Simulation summary

Formula  Symmetry  Case  experiment  Functional  Result
IrCoRhAl4  Amm2  +2% biaxial strain in the (001) plane  -  DFT (r2SCAN)  density of states within about 0.2 eV of the Fermi level 0.415 states/eV per atom; energy relative to the unstrained cell 12.21 meV/atom; mean in-plane stress, positive in tension 6.556 GPa
B1 I3  P63/m  -  volume 38.96 Å³/atom (diffraction)  PET-OMat-S+D3(BJ) (machine-learned potential)  volume 38 Å³ per atom
Co1 Ga4 Sc5  P4/mmm  biaxially strained by -3% in the (001) plane  -  LDA (VWN)  net moment 0.0 μB per atom
S3 V1  P-1  shear strain of +4.5% between the [100] and [010] directions  -  HSE06+D3(BJ)  largest spin moment on one atom 1.190 μB; energy relative to the unstrained cell 3.978 meV/atom; shear stress 1.697 GPa
thiogallate-type CdAl2Se4  -  -  density 4.54 g/cm³ (tetragonal, chalcopyrite type, calculated from X-ray cell), a = 5.747, c = 10.68 Å (defect chalcopyrite, 298 K)  DFT (r2SCAN)  density 4.392 g/cm³; mean distance to the nearest neighbour 2.436 Å; lattice constant a 5.821 Å; lattice constant c 10.76 Å; mean distance from the Se site to its 3 nearest neighbours 2.486 Å
Zn2CdSnO4  Imm2  -  -  evGW0@r2SCAN  calculated band gap 1.8 eV
C6H10F6N2Si  P2/c  at 4 GPa  -  HSE06+D3  lattice constant a 5.275 Å; lattice constant b 10.70 Å; lattice constant c 8.905 Å; density 2.053 g/cm³; mean distance to the nearest neighbour 1.257 Å; shortest distance from C to its first shell of neighbours 1.078 Å
Ga6 Mo1  Fm-3m  -  -  DFT-PBEsol  energy of formation 0.1 eV per atom